Calculated properties

Task: estimate the r2SCAN result for Na₂LiSiH₇ in C2/m.
Answer: volume per atom 10 Å^3/atom

Task: estimate the PBE+U result for nickel(II) selenate (NiSeO₄) in Cmcm.
Answer: ρ 4.49 g/cm^3
When it is measured, the density is 4.808 g/cm³ (NiSO4 type, 298 K, X-ray density, X-ray powder diffraction).

Task: estimate the r2SCAN+D4 result for ordered NbBr₂.₅Cl₁.₅ in Cc.
Answer: net spin moment 0.0 μB/atom

Task: estimate the r2SCAN+U result for Sr₃CoPdO₅ in C222₁.
Answer: highest magnetic moment on any atom 2.42 μB, μ_0M_s 0.00 T and ferromagnetic stabilization energy relative to the lowest competing magnetic order -32 meV per magnetic atom

Q: What does PBE give for Na₂PtS₂ in Cmc2₁?
A: The net spin moment is 0.0 μB/atom.

Q: What does HSE06 give for antimony sesquioxide (Sb₂O₃) in C2/m?
A: The calculated band gap is 3.9 eV.
As measured, Sb2O3 (phase not stated) has a band gap of 4.2 eV.

Q: What does r2SCAN+rVV10 give for K₃TaMn₂As₄ in Cm?
A: The ρ is 4.36 g/cm^3, the E_hull (compound itself excluded from the hull) is 101 meV per atom and the atomisation energy per atom is 3.59 eV/atom.

Q: What does r2SCAN give for Th2SbTe in R-3m?
A: The formation energy from the elements is -1.1 eV/atom.

Task: estimate the PBE result for YPd2Si in Pnma.
Answer: formation energy from the elements -1.0 eV/atom

Task: estimate the r2SCAN result for rhombohedral caesium lead fluoride.
Answer: volume per atom 22 Å^3/atom
As measured, CsPbF3 (R3c) has a volume of 21.84 Å³/atom (diffraction).

Q: What does r2SCAN+U give for FeCr₃O₆ in R-3?
A: The formation energy from the elements is -2.2 eV/atom.

Q: What does HSE06 give for Li₄NCl in R-3m?
A: The calculated band gap is 2.9 eV.